{"formula": "Ge3Si7", "sg": "R3m, no. 160", "case": "(010)-plane biaxial strain: -0.8%", "xc": "GFN1-xTB (tight binding)", "remark": "doubtful: the gap is so narrow that the bands may be inverted", "CBM effective mass [mₑ]": 0.35}
{"formula": "manganese chromium carbide MnCrC2", "sg": "Amm2, no. 38", "xc": "GGA-PBEsol", "formation energy [eV per atom]": 0.31}
{"formula": "lanthanum ruthenium aluminum oxide La2RuAlO6", "sg": "R-3, no. 148", "case": "-1.5% strain applied along the [0001] axis", "xc": "GGA-PBEsol", "magnetic moment per atom [μB/atom]": 0.10}
{"formula": "hexagonal La2O3", "sg": "P-3m1", "case": "-0.75% uniaxial strain along [1-100]", "xc": "DFT-LDA", "average volume per atom [Å³/atom]": 15.8, "experiment": "unstrained La2O3 (Ia-3): volume 18.62 Å³/atom (diffraction)"}
{"formula": "InSb3Te6", "case": "2D sheet", "xc": "HSE06@PBE", "remark": "doubtful", "ionization potential [eV]": 5.02}
{"formula": "GaAlO3", "sg": "R32", "xc": "GGA-PBE", "bulk elastic modulus [GPa]": 215}
{"formula": "tin silicide SnSi2", "sg": "I-4m2, no. 119", "xc": "PBE0@PBE", "theoretical direct gap E_g,dir [eV]": 1.385}
{"formula": "zirconium niobium molybdenum nitride ZrNbMo2N4", "sg": "P2/m, no. 10", "case": "(001)-plane biaxial strain: +1.5%", "xc": "rev-vdW-DF2", "mean density of states in a window of roughly ±0.2 eV centred on E_F [states/eV per atom]": 0.339}
{"formula": "scandium bismuth gallium oxide ScBiGa2O6", "sg": "R3, no. 146", "xc": "GGA-PBE", "wavenumber of the lowest-lying optical phonon at the Brillouin zone centre (negative if imaginary) [cm^-1]": 120.5, "direction-averaged optical dielectric constant": 5.555, "directionally averaged long-wavelength refractive index": 2.357, "refractive index difference n_e − n_o": -0.049}
{"formula": "rock-salt zirconium nitride", "xc": "LAK", "average volume per atom [Å³/atom]": 12.4, "experiment": "volume 11.99 Å³/atom (diffraction)"}
{"formula": "zinc-blende indium phosphide", "xc": "GW (G0W0 from PBE)", "theoretical direct gap E_g,dir [eV]": 1.183, "experiment": "band gap 1.35 eV (sphalerite, at Γ)"}
{"formula": "L10 VIr", "sg": "P4/mmm, no. 123", "xc": "revPBE", "remark": "without LO-TO splitting", "highest Γ-point phonon frequency [cm^-1]": 232}